Computed values

Compound & Symmetry & System & expt. & Theory & Remark & Highest Γ-point phonon frequency [cm^-1] \\
\hline
AlGaN2 & P3m1 & -2.4% uniaxial strain along [0001] & - & PBEsol & without LO-TO splitting & 719 \\
NbS2 & - & 2D sheet, uniaxially strained in-plane by +2%, normal to a shortest lattice vector, remaining dimensions unchanged & - & r2SCAN & without LO-TO splitting & 396 \\
SrRu2O6 & P63/mcm & - & SrRu2O6 (layered hexagonal, Ru honeycomb, P-31m): highest zone-centre phonon 632.5 cm⁻¹ (powder, 300 K, polarized Raman) & MACE-MPA-0 (machine-learned potential) & without LO-TO splitting & 534 \\
Ir8FeCo & Cmmm & - & - & MACE-MPA-0 (machine-learned potential) & without LO-TO splitting & 228 \\
tetragonal TlNa2AgO2 & #139 & - & - & MACE-MPA-0 (machine-learned potential) & without LO-TO splitting & 431 \\
cubic CuFe2Si & #225 & - & - & PBEsol & without LO-TO splitting & 336 \\
tetragonal ZrFePd2 & #139 & - & - & EAM (force field) & without LO-TO splitting & 241 \\
rhombohedral Hf4IrNi3 & #166 & - & - & MACE-MPA-0 (machine-learned potential) & without LO-TO splitting & 139 \\
tetragonal Sr2PdLi & #123 & - & - & PET-MAD-S 1.6 (machine-learned potential) & without LO-TO splitting & 231 \\
rhombohedral Ga6AsP5 & #146 & - & - & PET-OMAD-S (machine-learned potential) & without LO-TO splitting & 364 \\
Nb3Co4Ag & P3m1 & - & - & PET-OMat-S (machine-learned potential) & without LO-TO splitting & 252 \\
ScInAl2O6 & Cm & on the lattice of InGaAl2O6 & - & r2SCAN & without LO-TO splitting & 793 \\